RuNbCN (Amm2) was studied in HSE06 hybrid DFT, where its average volume per atom equals 10 Å3/atom. Within HSE06 hybrid DFT, Pt3Cu2 (P-3m1) is found to have an average volume per atom of 14 Å3/atom. Within PET-MAD-S 1.6 (machine-learned potential), CsRbK₄Te₂H₂ (I4/mmm) (-4.5% uniaxial strain parallel to [110]) is found to have an average volume per atom of 32 Å3/atom. RuB (I4₁md) was studied in rev-vdW-DF2, where its average volume per atom equals 10 Å3/atom. Within PET-OMat-S (machine-learned potential), V₂WC₂ (R3m) is found to have an average volume per atom of 11 Å3/atom. RbYS₂ (P6₃/mmc) was studied in PET-OMat-S (machine-learned potential), where its average volume per atom equals 28 Å3/atom. Measurements on RbYS2 (R-3m) find a volume of 26.95 Å³/atom (302 K, diffraction). Within r²SCAN+rVV10, VInSbF₆ (P3) (biaxial ε∥ = +1%, (0001) plane) is found to have an average volume per atom of 16 Å3/atom. SrZrPt₂ (P4/mmm) was studied in DFT (PBEsol), where its average volume per atom equals 21 Å3/atom. α-Sr₂VO₄ (I4/mmm) (biaxial ε∥ = +2%, (001) plane) was studied in PET-OMat-S (machine-learned potential), where its average volume per atom equals 14 Å3/atom. When unstrained Sr2VO4 (I4/mmm) is measured, the volume is 13.22 Å³/atom (diffraction). SnGe₂C (R3m) (pressurized to 4 GPa) was studied in r²SCAN+SOC, where its average volume per atom equals 19 Å3/atom. Si₅Ge (P3m1) was studied in HSE06 hybrid DFT, where its average volume per atom equals 21 Å3/atom. FrAg₃S₂ (C2/m) was studied in BEEF-vdW, where its average volume per atom equals 35 Å3/atom. Pt₄CuAgGa₂ (Cmmm) was studied in HSE06 hybrid DFT, where its average volume per atom equals 15 Å3/atom. Within N12-SX, Sr₂AuSb (I4/mmm) is found to have an average volume per atom of 31 Å3/atom. V₂MoO₈ (Cmm2) (-1% uniaxial strain parallel to [100]) was studied in r2SCAN meta-GGA, where its average volume per atom equals 13 Å3/atom. As measured, unstrained V2MoO8 (Cmm2) has a volume of 13.18 Å³/atom (diffraction). Al₂Te₃Se₂ (Cm) was studied in DFT-LDA, where its average volume per atom equals 27 Å3/atom. TaNb₃Co₄Ge₄ (P-43m) was studied in DFT (PBEsol), where its average volume per atom equals 15 Å3/atom. Within BLYP, Ti₃Cu₂ (I4/mmm) (pressurized to 8 GPa) is found to have an average volume per atom of 15 Å3/atom. Within PET-OMAD-S (machine-learned potential), Mg2YSi2 (P4/mmm) (-0.8% biaxial strain in the (001) plane) is found to have an average volume per atom of 19 Å3/atom. Within TM, ZrTiPbO₂ (Cmcm) (remark: doubtful) is found to have an average volume per atom of 15 Å3/atom. rocksalt CdS (biaxial ε∥ = +0.5%, (110) plane) was studied in HISS, where its average volume per atom equals 20 Å3/atom. In the lab, unstrained CdS (F-43m) shows a volume of 24.81 Å³/atom (diffraction). Co₄Mn₃Fe (Im-3m) was studied in DFT-LDA, where its average volume per atom equals 11 Å3/atom. Rb₂HfCl₂I₄ (C2/m) was studied in HSE06 hybrid DFT, where its average volume per atom equals 40 Å3/atom. CuBiS₂ (R-3m) was studied in SCAN+rVV10, where its average volume per atom equals 27 Å3/atom. As measured, CuBiS2 (Pnma) has a volume of 21.85 Å³/atom (diffraction).